BeSiP2 (I-42d), temperature: 300 | DFT (r2SCAN) | c-axis lattice thermal conductivity at 300 K from the Boltzmann transport equation with r2SCAN: 131.36 W m-1 K-1
rubidium tin telluride Rb2Sn2Te3 (I213, #199) | DFT (r2SCAN) | pressure dependence of the mean index of refraction d⟨n⟩/dP: 167.68 10⁻³ per GPa | maximum n⁷p²/(ρv) for Brillouin scattering: 2851.4 10⁻⁹ m² s/kg
magnesium zinc selenide MgZn7Se8 (F-43m, #216) | a model fitted to full electron-phonon transport (PBEsol, on bands fitted to HSE06's) | n-type PF_max: 5 μW/(cm K²)
scandium tantalum oxide ScTaO4 (I41/a, #88), (110) surface | DFT (r2SCAN) | valence band maximum below the vacuum level: 7.9 eV
Co4Ni4Cu intermetallic (I4/mmm, #139) | DFT (r2SCAN) | crystallographic density Dx: 9.17 g/cm³ | decomposition energy (negative if stable): 68 meV atom⁻¹ | E_coh: 4.55 eV/atom | DOS at EF: 0.87 per eV per atom
ζ-V2O5 (C2/m, #12) | r2SCAN+rVV10 | formation energy: -2.5 eV/atom [observed: V2O5 (Pmmn): formation enthalpy = -370.6 kcal/mol (298.15 K)]
MnOsAl3 intermetallic (P4/mmm, #123) | DFT (r2SCAN) | computed Eg: 0.0 eV
NaBaTiTaO6 (R3m, #160) | DD-r2SCANH with spin-orbit coupling | offset of the lowest direct gap above the band gap computed with DD-r²SCANH: 0.00 eV
TaW intermetallic (Cmmm, #65) | DFT (r2SCAN) | K0: 254 GPa
PmCu2BS4 (Ama2), (100) surface | DFT (r2SCAN) (remark: 4f levels left out) | valence band maximum below the vacuum level: 5.4 eV
Mg4HfS6 (C2/m), temperature: 300 | Boltzmann equation in PET-MAD, on a structure that the potential relaxed and DFT didn't | relative coherence contribution to the lattice thermal conductivity at 300 K (BTE, machine-learned potential): 13.00 % | fractional four-phonon scattering rate Γ4/Γ_tot of heat-carrying phonons at 300 K from the Boltzmann transport equation (BTE) using an ML interatomic potential: 6.0 % | MLIP-BTE mean free path Λ50 at 50% thermal conductivity accumulation at 300 K: 29.8 nm | aa component of the lattice thermal conductivity tensor at 300 K (phonon Boltzmann equation, ML interatomic potential): 2.76 W m-1 K-1 | κL along b at 300 K (BTE, MLIP): 3.42 W m-1 K-1 | lattice thermal conductivity along the c axis at 300 K (BTE, MLIP): 2.94 W m-1 K-1
Ag2Sn2Si3P6 (I-42m, #121) | DFT (r2SCAN) | crystallographic density Dx: 4.40 g/cm³ | decomposition energy (negative if stable): 11 meV atom⁻¹ | E_coh: 3.73 eV/atom
copper mercury aluminum telluride CuHg2AlTe4 (Pmn21, #31) | AMSET without the carriers' screening of phonons (r2SCAN's bands fitted to HSE06's, with spin-orbit coupling) | μe (AMSET, 300 K): 750 cm2/V·s | AMSET power factor at 300 K and optimal electron doping: 3.6 μW/(cm K²) | Seebeck coefficient calculated with AMSET at 300 K and an electron concentration of 10¹⁹ cm⁻³: -65 μV/K | zT_max (n-type, 300 K, assumed κ_lat): 0.10 | second-best-axis μn at 300 K computed with AMSET: 686 cm2/V·s | electron POP scattering rate at 300 K (undoped crystal): 26.3 per ps
Pd3Au2Cd intermetallic (P4/nmm, #129) | DFT (r2SCAN) | K0: 153 GPa
(331) half-Heusler NbIrGe surface | DFT (r2SCAN) (remark: may be polar) | surface energy γ: 2.4 J m-2
zinc rhodium selenide ZnRh2Se4 (Fd-3m, #227), temperature: 300 | Boltzmann equation in r2SCAN+rVV10 | direction-averaged lattice contribution to the thermal conductivity at 300 K from Boltzmann transport theory at the r2SCAN level: 14.87 W m-1 K-1 | worst-direction phonon thermal conductivity kph at 300 K (Boltzmann transport, r2SCAN): 14.87 W m-1 K-1 | κL anisotropy (max/min) at 300 K from the r²SCAN phonon BTE: 1.00 | ⟨Γ/ω⟩ (phonon BTE, r2SCAN, 300 K): 0.60 % | fractional contribution of intermode tunnelling to κph at T = 300 K from the phonon Boltzmann equation in r2SCAN: 2.00 %
GaO(OH) (R3m, #160) | DFT (r2SCAN) | shear modulus: 50 GPa | Young's modulus (Y): 132 GPa
niobium tungsten sulfide Nb3W2S10 (P-3m1, #164) | r2SCAN, for the best-conducting or the mean polarisation (remark: above a zero of ε1 at 1.36 eV that is too damped to count) | lowest plasmon energy ħω_p (highest-conductivity or averaged polarization): 21.59 eV
Ge2W2Mo3N4Te6S2 (P3, #143) | hybrid DFT (HSE06) | formation energy: -0.4 eV/atom
RbB2AsO6 (Pna21, #33) | DFT (r2SCAN) | magnetic moment: 0.0 μB/atom
Y7O6F9 (Pc, #7), temperature: 300 | hybrid DFT (HSE06) | component of the lattice thermal conductivity tensor along c at 300 K (DFT-HSE06, BTE): 2.48 W m-1 K-1
Cu3SeS2 (Imm2, #44) | DFT (r2SCAN) | rms electron velocity at the Fermi level: 4.77 10⁵ m/s | a-axis plasma frequency: 5.55 eV | plasma energy along the b direction: 5.27 eV | ωp (E ∥ c): 4.63 eV
Cu3GaS4 (P-43m) | DFT (r2SCAN) | lowest principal plasma energy: 3.64 eV | plasma frequency anisotropy ωp,mid/ωp,max along the principal axes: 1 | solar absorptance of a flat surface: 50 % | daylight transmittance at a film thickness of 10 nm: 90 % | quasi-static Q_LSPR (−ε1/ε2) at 633 nm: 0.00 | reflectance at 633 nm: 13 %
Ca5Sm2Rh intermetallic (C2/m, #12), (10-1) surface | DFT-PBEsol | surface energy γ: 0.6 J m-2
TiV2Pt6 intermetallic (Immm, #71) | DFT (r2SCAN) | magnetic moment: 0.0 μB/atom
K3VO4 (P213) | r2SCAN+U | cell volume per atom: 18 Å^3/atom [observed: K3VO4 (I-42m): volume = 17.82 Å³/atom (diffraction)]
layered perovskite Sr2TiO4 | DFT (r2SCAN) | formation energy: -3.3 eV/atom [observed: formation enthalpy = -2309.2 kJ/mol (298 K)]
(103) Ba3Ag2Si2Te8 surface (I-42d, #122) | r2SCAN+rVV10 | surface energy γ: 0.5 J m-2
titanium rhenium oxide TiReO4 (P2/c, #13), (22-1) surface | r2SCAN+rVV10 | surface energy γ: 1.6 J m-2
HfTaSb (Pnma) | DFT (r2SCAN) | crystallographic density Dx: 13.05 g/cm³ | decomposition energy (negative if stable): 53 meV atom⁻¹ | E_coh: 5.99 eV/atom | DOS at EF: 0.43 per eV per atom
aluminum tantalum oxide AlTaO4 (I41md, #109) | hybrid DFT (HSE06) | computed minimum vertical gap between the valence and conduction bands: 4.31 eV | computed band gap with SOC: 4.29 eV
CsAsOF2 (P212121, #19), temperature: 300 | DFT (r2SCAN) | largest eigenvalue of κ_lat (r2SCAN, phonon BTE, T = 300 K): 1.08 W m-1 K-1 | isotopically pure average lattice thermal conductivity at 300 K (r2SCAN, BTE): 0.81 W m-1 K-1 | four-phonon scattering fraction for heat-carrying modes at 300 K from the Boltzmann transport equation with r2SCAN: 17.8 % | phonon mean free path at which the normalized cumulative κL reaches 0.5 (BTE with r2SCAN, T = 300 K): 2.9 nm | aa component of the lattice thermal conductivity tensor at 300 K (BTE with r2SCAN force constants): 0.45 W m-1 K-1 | BTE-calculated b-direction phonon thermal conductivity κph at 300 K in r2SCAN: 1.08 W m-1 K-1